rVV10 run on Hf2ZrVSe8 in P-3m1 finished: volume = 25 Å³ per atom
PBE+D3(BJ) run on HfSnS2Se2 in Pm, at 2 GPa finished: lattice parameter a = 5.724 Å, lattice parameter b = 3.669 Å, unit-cell edge length c = 6.443 Å, ρ = 6.375 g/cm3, avg. NN distance r_NN = 2.578 Å, shortest Se–neighbor distance in the first coordination shell = 2.668 Å
rev-vdW-DF2 run on monoclinic Ta2PdS6 in C2/m finished: volume = 19 Å³ per atom [experiment: volume 19.25 Å³/atom (diffraction)]
r2SCAN0 run on tetragonal KMgSb in P4/nmm finished: calculated bandgap energy = 3.0 eV
r2SCAN run on monoclinic InCu7O4 in C2/m (remark: without LO-TO splitting) finished: highest phonon wavenumber at q = 0 (without LO–TO splitting) = 657 1/cm
HSE06@PBE run on rhombohedral LaYN2 in R-3m finished: calculated bandgap energy = 1.1 eV
LAK run on rhombohedral Au5Sn in R32, (0001) plane strained biaxially by +1.5%, remaining dimensions unchanged finished: electronic density of states near the Fermi level (within about 0.2 eV) = 0.279 states/eV per atom
MACE-MPA-0 (machine-learned potential) run on monoclinic MgSc2ZrO6 in P21/c finished: volume = 11 Å³ per atom
PBEsol run on hexagonal CuCd4As3 in P-6m2 finished: volume = 21 Å³ per atom
PBE run on zinc-blende FeN in F-43m, biaxial ε_∥ = +1%, (001) plane finished: volume = 10 Å³ per atom [experiment: unstrained FeN (F-43m): volume 9.99 Å³/atom (diffraction)]
PBE run on trigonal C3Ge2Si in P3m1 finished: ρ = 4.985 g/cm3, avg. NN distance r_NN = 1.938 Å, lattice parameter a = 3.203 Å, unit-cell edge length c = 7.850 Å, ⟨d⟩ from the C site to its 4 NNs = 1.962 Å
B3LYP run on rhombohedral YCrO3 in R-3c, biaxial ε_∥ = -1.5%, (0001) plane finished: calculated bandgap energy = 4.4 eV